CdAg2GeTe3Se (Cm) | r2SCAN meta-GGA | bulk modulus 44 GPa
Sr3PbO4 (Pm-3m) | MACE-MPA-0 (machine-learned potential) | bulk modulus 86 GPa
RuMnP (P-62m) | GGA-PBEsol (remark: not the ground state) | bulk modulus 201 GPa [experiment: bulk modulus = 158 GPa (hexagonal Fe2P-type, powder, 300 K, high-pressure synchrotron XRD)]
MgPd5Ga2 (I4/mmm), on the lattice of MgPd5Cd2 | GGA-PBEsol | bulk modulus 101 GPa
RuCr3 (Cmcm) | PET-OMat-S (machine-learned potential) | bulk modulus 223 GPa
Cu2PtFe (I-4m2) | DFT-LDA | bulk modulus 220 GPa
CdSb2 (I4122) | r2SCAN meta-GGA | bulk modulus 34 GPa
NaRbGeF6 (P312) | PET-MAD-S 1.6 (machine-learned potential) | bulk modulus 26 GPa
Ni2NbTi3 (P4/mmm) | PET-OMat-S (machine-learned potential) | bulk modulus 141 GPa
Pb2Pd6Sc (P-62m) | r2SCAN meta-GGA | bulk modulus 120 GPa
Sc2ZnGeN4 (I-42m) | MACE-MPA-0+D3(BJ) (machine-learned potential) | bulk modulus 119 GPa
Al2SeS (Cm) | PET-OMat-S+D3(BJ) (machine-learned potential) | bulk modulus 22 GPa
ZnTa2C (R-3m) | HSE06 hybrid DFT | bulk modulus 191 GPa
Rb5AgAs2 (R-3m) | WC | bulk modulus 19 GPa
Zn3Hg2S4Te (Imm2) | PET-OMat-S (machine-learned potential) | bulk modulus 55 GPa
LaScO3 (Imma) | MACE-MPA-0 (machine-learned potential) | bulk modulus 149 GPa
Pd4Ti2HfSb4 (Ama2) | PET-OMat-S (machine-learned potential) | bulk modulus 101 GPa
Cr2La2CSi2 (I4/mmm) | PET-OMat-S (machine-learned potential) | bulk modulus 72 GPa
PtFeP2 (P21/m) | PET-OMat-S (machine-learned potential) | bulk modulus 180 GPa
PdIr2Zr (P4/mmm) | vdW-DF-cx | bulk modulus 260 GPa
HfPtIn5 (P4/mmm) | r2SCAN meta-GGA | bulk modulus 91 GPa
C14H4Cl6N4 (P-1) | r2SCAN+D3(BJ) | bulk modulus 13 GPa
Ga12W (Im-3) | PET-OMat-S (machine-learned potential) | bulk modulus 51 GPa
In4PSb3 (I-42m), in the unit cell of In4AsSb3 | GGA-PBEsol | bulk modulus 42 GPa